Compound  Space group  System  Theory  Atomic volume [Å³/atom]  experiment
potassium nitrite  Imm2  -  GAM  18.9  KNO2 (Cm): volume = 18.41 Å³/atom (diffraction)
SnF4  I-43m  at 6 GPa  HSE06+D3  11.7  SnF4 (I4/mmm) at ambient pressure: volume = 13.01 Å³/atom (diffraction)
CsK₃AuCl₃  Pm3̄m  -  DFT-r2SCAN  36.4  -
Cu₂GaAlTe₄  I4̄  -  DFT (LDA)  26.0  -
TaPtZn₂  P4mm  -  HSE12  15.2  -
NbIr₇  Fm3̄m  -  MACE-MPA-0 (machine-learned potential)  14.8  -
CsK2Br3  I4/mmm  -  rev-vdW-DF2  40.9  -
In2GaAlSb2P2  P1  -  PET-OMat-S (machine-learned potential)  27.8  -
CsHgBiF₆  P312  -  DFT-r2SCAN  23.2  -
ScZr₄NbSi₄  P4/m  -  DFT-PBEsol  17.8  -
TiMoSi₄  P4/mmm  -  WC  13.7  -
CuGeF₆  P1̄  ε_biax = -1% in the (001) plane  DFT-HSE06  12.4  -
yttrium hafnate  C2/m  -  BLYP  17.1  -
ScNbB2  Amm2  -  N12  11.9  -
Be₄CdZn₃Se₈  P3m1  -  DFT-PBEsol  20.2  -
Hf2InN  R3m  -  r²SCAN+rVV10  16.6  -